Computed values

r2SCAN gives In3GaAs3Sb (Pm) (-0.75% uniaxial strain along [001]) (remark: without LO-TO splitting) a maximum zone-center phonon frequency (no LO-TO splitting) of 224 cm^-1.
r2SCAN predicts that rhombohedral FrLuSe2 (R-3m) ((10-10)-plane biaxial strain: +1.6%) has a lattice constant a of 4.162 Å, a unit-cell parameter c of 25.90 Å, a volumetric mass density of 7.038 g/cm³, a mean nearest-neighbour distance of 3.054 Å, a minimum first-shell coordination distance d_min of Lu of 2.842 Å and a distance from lutetium to the furthest atom in its first coordination sphere of 2.868 Å.
PBEsol predicts that trigonal EuInAlGe2 (P3m1) has an average volume per atom of 23 A^3/atom.
PET-OMat-S (machine-learned potential) predicts that orthorhombic EuMnSbF (Pmmn) (external pressure of 3 GPa) has an average volume per atom of 19 A^3/atom. In experiments on EuMnSbF (P4/nmm) at ambient pressure, the volume is 21.93 Å³/atom (293 K, diffraction).
r2SCAN predicts that orthorhombic CaAu3Ga2 (Cmmm) has a lattice constant a of 5.330 Å, a lattice constant b of 9.787 Å, a unit-cell parameter c of 4.461 Å, a volumetric mass density of 10.99 g/cm³, a mean nearest-neighbour distance of 2.769 Å and a mean Au–neighbor distance (8 nearest neighbors) of 2.807 Å.
rev-vdW-DF2 gives Li4CuNI2 (Immm) a computed band-gap energy of 1.2 eV.
BEEF-vdW predicts that tetragonal Zr2AlIn (I4/mmm) has a density of states within about 0.2 eV of the Fermi energy of 0.728 states/eV per atom and a mean magnitude of the group velocity on the Fermi surface of 4.246 10⁵ m/s.
PBEsol+D3(BJ) gives orthorhombic antimony trifluoride (Ama2) an average volume per atom of 15 A^3/atom. Measurements on it find a volume of 16.76 Å³/atom (diffraction).
BEEF-vdW gives NbSiC2 (P63mc) an average volume per atom of 12 A^3/atom.
LDA predicts that cubic PdAu3N (Pm-3m) has a density of states within about 0.2 eV of the Fermi energy of 0.140 states/eV per atom.
r2SCAN+D3(BJ) predicts that tetragonal RbNa2SbO4 (I-42m) ((001)-plane biaxial strain: +2%) (remark: without LO-TO splitting) has a maximum zone-center phonon frequency (no LO-TO splitting) of 714 cm^-1.
r2SCAN predicts that cubic ScPdNi4 (F-43m) has a density of states within about 0.2 eV of the Fermi energy of 1.064 states/eV per atom.
MS-B86bl predicts that rhombohedral MgLaCd2 (R-3m) (using the MgLaAg2 cell parameters) has a density of states within about 0.2 eV of the Fermi energy of 0.533 states/eV per atom and a mean magnitude of the group velocity on the Fermi surface of 5.484 10⁵ m/s.
PET-MAD-S 1.6 (machine-learned potential) predicts that Nb7Mo (I4/mmm) has a formation energy of 0.0 eV per atom.
LDA gives rhombohedral ScZrP2 (R-3m) an average volume per atom of 18 A^3/atom.
MACE-MPA-0 (machine-learned potential) predicts that orthorhombic TiCuB (Cmcm) ((001)-plane biaxial strain: -1.5%) has an average volume per atom of 11 A^3/atom.
MS1 gives cubic NiIn2 (Fm-3m) (remark: doubtful) a density of states within about 0.4 eV of the Fermi energy of 0.404 states/eV per atom.
PBEsol gives hexagonal Sc4InB2S (P-6m2) an average volume per atom of 18 A^3/atom.
r2SCAN predicts that Ca3AsFBr2 (P4/mmm) has a lowest optical-branch frequency at the BZ center (negative for an imaginary mode) of -198.6 cm^-1, a mean clamped-ion dielectric constant of 4.137, a directionally averaged long-wavelength refractive index of 2.034 and an optical birefringence (extraordinary minus ordinary) of 0.115.
PBEsol gives rhombohedral CsRb2Au3Sb2 (R-3m) (remark: without LO-TO splitting) a maximum zone-center phonon frequency (no LO-TO splitting) of 189 cm^-1.
LDA predicts that tetragonal Mg2Zn3Te5 (I-4m2) (uniaxial [110] strain of +1.5%) has an average volume per atom of 29 A^3/atom.
r2SCAN gives cubic ScNi4Au (F-43m) (uniaxial [111] strain of +1.2%) (remark: without LO-TO splitting) a maximum zone-center phonon frequency (no LO-TO splitting) of 356 cm^-1.
r2SCAN gives orthorhombic BaAgAuGa2 (Imm2) a density of states within about 0.2 eV of the Fermi energy of 0.345 states/eV per atom, a polarization-averaged intraband plasma energy of 4.388 eV and a direction-averaged ρλ of 19.37 10⁻¹⁶ Ω m².
r2SCAN predicts that trigonal Al4N3P (P3m1) (external pressure of 3 GPa) has a lattice constant a of 3.251 Å, a unit-cell parameter c of 10.70 Å, a volumetric mass density of 3.066 g/cm³ and a mean nearest-neighbour distance of 1.934 Å.
WC predicts that rhombohedral KHI2 (R-3m) (remark: without LO-TO splitting) has a maximum zone-center phonon frequency (no LO-TO splitting) of 888 cm^-1.
mBEEF predicts that orthorhombic Y4PSb3 (Cmmm) has a computed band-gap energy of 0.0 eV.
HSE06 gives Na2HgSnS3Te (Cm) (remark: doubtful: it includes the strain energy of another functional's geometry) a formation energy of -0.7 eV per atom.
HSE06 gives trigonal Li3YAs2 (P-3m1) an electron effective mass of 0.31 m_0.
PBEsol gives orthorhombic Ga2AlSb2As (Imm2) an average volume per atom of 27 A^3/atom.
PBEsol predicts that monoclinic In2AlGaSbAs3 (Cm) has a ΘD (elastic) of 264.7 K.
PET-MAD-S 1.6 (machine-learned potential) gives hexagonal ScAgGa (P-6m2) (uniaxial [1-100] strain of +1.5%) an average volume per atom of 18 A^3/atom.
PET-MAD-S 1.6 (machine-learned potential) gives monoclinic MgWS4 (P2/c) ((100)-plane biaxial strain: -4.5%) a lowest optical-branch frequency at the BZ center (negative for an imaginary mode) of 50.88 cm^-1.